Calculated properties

Compound, Symmetry, System, Method, Remark, Result, expt.
ScYO2, R-3m, -, LDA, without LO-TO splitting, highest optical phonon frequency at Γ 632 1/cm, -
Y4Sb3As, Pm-3m, -, WC, doubtful: it includes the strain energy of another functional's geometry, mixing enthalpy with respect to Fm-3m YSb and Fm-3m YAs 39.83 meV per atom, -
MgScIrCu, F-43m, -, LDA, -, volume per atom 15 Å^3/atom, -
CsNO3, R32, -, SevenNet-0 (machine-learned potential), -, formation energy from the elements -1.1 eV/atom, "CsNO3 (P31): formation enthalpy = -121.14 kcal/mol, or -1.0506 eV/atom (298 K)"
Cu4Ni2Sn3Sb3, R32, -, PET-OMat-S (machine-learned potential), -, volume per atom 19 Å^3/atom, -
MgZn3Zr4Rh4, I4mm, -2.4% uniaxial strain along [001], PBEsol, -, volume per atom 16 Å^3/atom, -
Ag2Al, Cmc21, -, HSE06, -, electronic density of states near the Fermi level (within about 0.2 eV) 0.269 states/eV per atom, -
CaS2, C2/c, -, r²SCAN+D3(BJ)-ATM, -, formation energy from the elements -1.7 eV/atom, -
MgGeN2, P3m1, -2% uniaxial strain along [0001], PBEsol on HSE06 bands with spin–orbit coupling, -, spherically averaged electron mobility μn (300 K) 615.4 cm²/(V s); electron mobility along the stress direction at room temperature 494.0 cm²/(V s); average electron mobility perpendicular to the stress at room temperature 676.1 cm²/(V s), -
Rb3KS2, P-4m2, -, PBEsol, -, "relative permittivity εr (electronic contribution, averaged over directions) 3.248; n∞ (orientational average) 1.802; birefringence n∥ − n⊥ relative to the optic axis 0.001", -
La2CaAl, P4/mmm, -, PBEsol, doubtful: it relaxed to a cell whose proportions differ from the given one's by over 8%, formation energy from the elements -0.1 eV/atom, -
Lu2RuNi3, R-3m, -1.2% biaxial strain in the (10-10) plane, r2SCAN, -, electronic density of states near the Fermi level (within about 0.2 eV) 0.892 states/eV per atom; total energy per atom referenced to zero strain 3.044 meV per atom; half-trace of the in-plane stress tensor (compression negative) -2.864 GPa, -
K3Sb, P63/mmc, -, HSE06, -, calculated Eg^dir 1.000 eV, "band gap = 1.1 eV (hexagonal, Na3As type, n-type)"
Mn3Co, Pm-3m, on the lattice of Mn3Ir, GAM, -, electronic density of states near the Fermi level (within about 0.2 eV) 1.110 states/eV per atom; mean Fermi speed 2.315 10⁵ m/s; DOS spin polarization near EF -67.22 %; largest atomic spin magnetic moment 3.957 μ_B, -
AgNaCdSiS4, I-4, -, r2SCAN, -, volume per atom 23 Å^3/atom, -
InAlPAs, P3m1, +4.5% shear strain between [1-100] and [0001], PBE0, -, calculated band gap 2.3 eV, -
SrAuPtSi2, I-4m2, -, TM, -, electronic density of states near the Fermi level (within about 0.2 eV) 0.467 states/eV per atom, -
Ga2SbB2P5, Cm, on the lattice of Ga2AlB2P5, HSE06, -, calculated band gap 0.0 eV, -
MgY2ScN, P4/mmm, -, LDA, -, formation energy from the elements -0.9 eV/atom, -
Hf2N, I41/amd, on the lattice of Ti2N, LDA, -, calculated band gap 0.0 eV, -
BaZnIn2Ge, Imm2, -, HSE06, -, volume per atom 26 Å^3/atom, -
Sb3Se2, R-3m, -, HSE06, -, volume per atom 28 Å^3/atom, -
Sc2HfN2, R-3m, -, r²SCAN+D3(BJ), without LO-TO splitting, highest optical phonon frequency at Γ 520 1/cm, -
ZrIrAuIn, F-43m, -, optB86b-vdW, -, volume per atom 18 Å^3/atom, -
Ru2GeSn, P4/mmm, -, r²SCAN+rVV10, -, formation energy from the elements -0.1 eV/atom, -
CaLa2CrO6, R-3, -, r²SCAN+rVV10, -, magnetic moment 0.2 μB per atom, -
NaPbH, P21/m, -, PBEsol, -, volume per atom 22 Å^3/atom, -
Mn3Ga2Al, Cmmm, -, HSE06, doubtful, formation energy from the elements -0.1 eV/atom, -
BN, Fmm2, +4.5% shear strain between [100] and [010], G0W0+BSE, -, lowest direct exciton binding energy 0.695 eV; optical gap (lowest bright exciton) 5.838 eV; refractive index at λ = 589 nm from the Bethe–Salpeter equation 2.088, "unstrained BN (cubic, F-43m): refractive index = 2.12; unstrained BN (hBN, P63/mmc): exciton binding energy = 149 meV (single crystal, optical absorption and cathodoluminescence)"
Sn4S5Te3, P3m1, -, optB88-vdW, doubtful: it includes the strain energy of another functional's geometry, formation energy from the elements -0.3 eV/atom, -
HfSn2SiO8, I-4m2, -, RS-DDH, -, calculated Eg^dir 4.883 eV, -
In3Al2P5, R3m, -, HSE06, -, calculated Eg^dir 2.046 eV; harmonic average of the effective mass of holes over crystal directions 0.285 m₀, "In3Al2P5 (alloy, P63mc): band gap = 2.23 eV (nanostructure, 300 K, photoluminescence)"